| formula | space group | system | theory | average volume per atom [Å³/atom] | measured |
|---|---|---|---|---|---|
| GeSSe | P3m1 | - | PBE+D3 | 21.6 | - |
| O₄SnV | Cmmm | - | DFT (PBEsol) | 11.0 | - |
| Co2AlO4 | Fd-3m | - | DFT (PBE) | 10.0 | - |
| AlGaO₆Sc₂ | R3 | - | DFT (PBE) | 10.6 | - |
| Ba₃O₉PbTi₂ | Cmmm | - | RPBE | 14.6 | - |
| N₂SiZn | R-3m | - | PET-OMat-S (machine-learned potential) | 8.8 | - |
| GeSi₃ | P3m1 | - | PET-OMat-S (machine-learned potential) | 21.1 | - |
| KLaO₆Ti₂ | I-42m | - | DFT (PBE) | 12.2 | - |
| Ba₂O₆SSr | Fm-3m | - | PET-MAD-S 1.6 (machine-learned potential) | 13.6 | - |
| GePd₃Pt₃Si₂ | P-62m | (0001)-plane biaxial strain: +1.2% | r2SCAN meta-GGA | 14.9 | - |
| CaFH | F-43m | - | DFT (PBEsol) | 13.1 | - |
| face-centered cubic Au | - | - | SCAN | 17.4 | volume = 16.88 Å³/atom (293 K, diffraction) |
| AgNSr | P4₂/mmc | - | DFT (PBE) | 20.2 | - |
| C₅Si₃Ta₃ | Cm | (001)-plane biaxial strain: +2% | DFT (PBEsol) | 10.8 | - |
| B₂C₃Th₃ | P2/m | [001] axis strained uniaxially by +2% | r2SCAN meta-GGA | 16.4 | - |
| CsCl-type MgPd | - | - | DFT-LDA | 14.9 | volume = 15.19 Å³/atom (diffraction) |